Calculated properties

2H-WSSe (space group P6_3mc), nanosheet, 1 layer by r²SCAN+D3(BJ) (remark: doubtful) => hole conductivity effective mass (directional harmonic mean) 0.438 m₀
orthorhombic Cu2Al3 (space group Immm) by DFT (PBEsol) => lattice parameter along the a axis 2.732 Å, unit-cell edge length b 3.624 Å, lattice constant c 13.96 Å, crystal density 5.000 g/cc, avg. NN distance r_NN 2.631 Å, shortest interatomic distance 2.623 Å
trigonal Mg3Zn2CdS3Se3 (space group P31m) by SevenNet-0 (machine-learned potential) => bulk modulus 50 GPa
rhombohedral HfTaC2 (space group R-3m) by DFT-LDA => lattice parameter along the a axis 3.174 Å, lattice constant c 15.61 Å, crystal density 14.03 g/cc, avg. NN distance r_NN 2.234 Å, shortest interatomic distance 2.221 Å; vs experimental value: Ta0.5Hf0.5C (alloy, rock salt, Fm-3m): density 13.6 g/cm³ (X-ray diffraction)
monoclinic BiSb3STe5 (space group Cm) by PBE+D3(BJ) => lattice parameter along the a axis 7.340 Å, unit-cell edge length b 4.238 Å, lattice constant c 19.70 Å
Ga3AlAs4 (space group Cm), (010) surface, 4.1 Å film by PBE+D3(BJ) => ionization potential (IP) 5.60 eV
tetradymite-type Sb2SeTe2 (space group R-3m), nanosheet, 3 layers by PBE+D3(BJ) => avg. NN distance r_NN 2.985 Å, vertical height h between the lowest and highest atoms 26.62 Å, average layer-to-layer distance 9.788 Å
Au5Sn (space group R32), neutral Au vacancy (next to 9 Au and 3 Sn), 24-atom cell by SCAN (remark: doubtful) => density of states within about 0.4 eV of the Fermi energy 0.303 states/eV per atom
LiFe6Ge4 (space group R-3m), (0001) surface, 12.8 Å film by DFT (PBEsol) (remark: doubtful) => magnetic moment 0.95 μB/atom
HfTiO4 (space group P2/c), (001) surface, 7.7 Å film by MACE-MPA-0+D3(BJ) (machine-learned potential) => surface energy 1.32 J m-2
monoclinic BiSbAs2O8 (space group Pm) by DFT-LDA => volume per atom 14.1 Å³/atom
Ti2InN (space group P63/mmc), neutral In-on-Ti antisite, 32-atom cell, from the pure elements by r2SCAN meta-GGA => formation energy E_f 3.89 eV
PbSb2Te4 (space group R-3m), sheet, 1 layer by r2SCAN meta-GGA => ionization potential (IP) 5.24 eV
trigonal Cd2SSe (space group P3m1), (11-20) surface plane, 6.3 Å film by PBE0@PBE => calculated smallest direct gap 3.468 eV
tetragonal Ti2MnFe (space group P4/mmm), substitutional Ru impurity at the Fe site (RuFe), under +1.5% of biaxial strain in the (001) plane, 1 in 8 by DFT (PBE) => lattice parameter along the a axis 3.012 Å, lattice constant c 5.925 Å, ⟨d_NN⟩ (dopant site, 8-fold coordination) 2.625 Å, atomic volume change ΔΩ/Ω_0 0.457 %
Pb2SnTiO6 (space group Pm) by HSEsol => calculated widest gap in the density of states around E_F 3.003 eV, calculated energy separation between the highest filled and lowest empty states 3.003 eV
monoclinic ScGaB2N4 (space group C2) by HSE06 hybrid DFT => calculated E_g 3.49 eV
monoclinic VSbO5 (space group Pm) by MACE-MPA-0 (machine-learned potential) => volume per atom 13.1 Å³/atom
cubic AgLiS (space group F-43m) by DFT (PBE) => longitudinal sound speed in the polycrystalline material 4.181 km s⁻¹, S-wave velocity of the polycrystalline material 2.066 km s⁻¹, Θ_D (elastic) 262.8 K
monoclinic BaSeO3 (barium selenite) (space group P2_1/m), (010) surface plane, 5.6 Å film by DFT (PBE) (remark: doubtful: it includes the strain energy of another functional's geometry) => surface energy 0.38 J m-2
orthorhombic TeO3 (tellurium(VI) oxide) (space group Pnma), (100) surface plane, 13.2 Å film by HSE06@PBE => calculated smallest direct gap 1.746 eV
rhombohedral Pd4Se3S5 (space group R3) by rSCAN => density of states within about 0.4 eV of the Fermi energy 0.565 states/eV per atom
Ta2WReS8 (space group Pmm2), neutral S vacancy (next to 2 Ta and 1 W), 24-atom cell by PBE+D3(BJ) => density of states within about 0.4 eV of the Fermi energy 0.188 states/eV per atom
orthorhombic WTiO4 (space group Cmmm), (010) surface plane, 3.5 Å film by DFT (PBE) => avg. NN distance r_NN 1.939 Å, height difference between the highest and lowest nuclei in the film 2.569 Å, shortest interatomic distance 1.927 Å
rhombohedral SiGe7 (space group R3) by DFT (PBEsol) => volume per atom 20.6 Å³/atom
WMoSe4 (space group Pmma) by r²SCAN+D3(BJ) => calculated widest gap in the density of states around E_F 0.987 eV, calculated energy separation between the highest filled and lowest empty states 0.987 eV; vs experimental value: Mo0.5W0.5Se2 (monolayer, P63/mmc): optical gap 1.65 eV (monolayer, 12 K, photoluminescence)
SiO2 (silicon(IV) oxide), thin film exposing the (001) face, about 9 Å thick, with Se for the outermost O by DFT (PBEsol) => avg. NN distance r_NN 1.681 Å, vertical height h between the lowest and highest atoms 9.601 Å, nearest-neighbour distance from a substitution site to the rest of the slab 2.075 Å
tetragonal LiZnPSe4 (space group I-4) by rev-vdW-DF2 => electron band mass 1.01 m₀
tetragonal AgO (argentic oxide) (space group P4_2/mmc), substitutional B impurity at the O site (BO), under -0.8% of biaxial strain in the (001) plane, 12.5% B by DFT (PBEsol) => lattice parameter along the a axis 3.201 Å, lattice constant c 5.522 Å, ⟨d_NN⟩ (dopant site, 4-fold coordination) 2.085 Å, atomic volume change ΔΩ/Ω_0 -0.029 %
2H-CuAlO2 (space group P63/mmc) by optB88-vdW => calculated smallest direct gap 2.581 eV
CoNiSi4 (space group R-3m), As substituting for Si (10-fold site), 25% As by r2SCAN meta-GGA => density of states within about 0.4 eV of the Fermi energy 0.314 states/eV per atom
monoclinic CaYScTe2Se2 (space group P2/m) by DFT (PBE) => hole conductivity effective mass (directional harmonic mean) 0.275 m₀